{"compound": "Cd3PbSeTe3", "space_group": "Pmm2", "method": "DD-r2SCANH", "calculated bandgap [eV]": 2.00}
{"compound": "Cs2K3NaRb2S4", "space_group": "Fmm2", "method": "HSE06", "calculated bandgap [eV]": 3.21}
{"compound": "Ba-Ca-Au-Zn compound BaCaAu2Zn2", "space_group": "P-3m1", "method": "HSE06", "calculated bandgap [eV]": 0.00}
{"compound": "Ca-Au-Al compound CaAu2Al", "space_group": "P6_3/mmc", "method": "r2SCAN+SOC", "calculated bandgap [eV]": 0.00}
{"compound": "Au2WS4", "space_group": "I-42m", "method": "HSE06", "calculated bandgap [eV]": 1.28}
{"compound": "alpha-bismuth ferrite", "method": "DSH", "calculated bandgap [eV]": 4.35}
{"compound": "ordered Sn0.25Ge0.625Si0.125", "space_group": "P3m1", "system": "+3% uniaxial strain along [0001]", "method": "HISS", "calculated bandgap [eV]": 0.00}
{"compound": "zinc molybdate", "space_group": "I4_1/a", "system": "at 4 GPa", "method": "B1WC", "calculated bandgap [eV]": 2.82, "experiment": "ZnMoO4 (P2/c): optical gap 3.17 eV (at an unstated temperature, by optical absorption, on a powder of microcrystals)"}